Cs₂RbAsBr₆ in #225 was studied in PBEsol, where its hole mass (harmonic mean over directions) equals 0.981 m_e. Within PBEsol, orthorhombic perovskite BaTiO₃ (-1.6% biaxial strain in the (001) plane) is found to have a volume of 12.6 Å³/atom. Experimentally, unstrained BaTiO3 (Amm2) has a volume of 12.87 Å³/atom (diffraction). Within PBE, In₃BN₄ in #36 is found to have an elastic Debye temperature of 443.0 K. Within LDA, RuCo₂Cu in #8 (+3% biaxial strain in the (100) plane, other dimensions held) is found to have a density of states within about 0.2 eV of the Fermi level of 1.463 states/eV per atom, a mean Fermi velocity of 2.062 10⁵ m/s, a spin polarisation near the Fermi level of -29.27 % and a largest spin moment on one atom of 1.573 μB. Within LDA, GaAlSb₂ in #46 is found to have a hole mass (harmonic mean over directions) of 0.086 m_e and an energy relative to the P-4m2 order of -0.397 meV/atom. Within PBE+D3(BJ), SnSiS₄ in #10 is found to have a hole mass (harmonic mean over directions) of 0.628 m_e. Within PET-OMat-S (machine-learned potential), InGaSeTe in #46 is found to have a volume of 29.6 Å³/atom. Within PBE, MgTe in Fm-3m is found to have a Poisson's ratio (Hill average) of 0.228, a longitudinal speed of sound in a polycrystal of 4.293 km/s, a transverse speed of sound in a polycrystal of 2.548 km/s and an elastic Debye temperature of 281.2 K.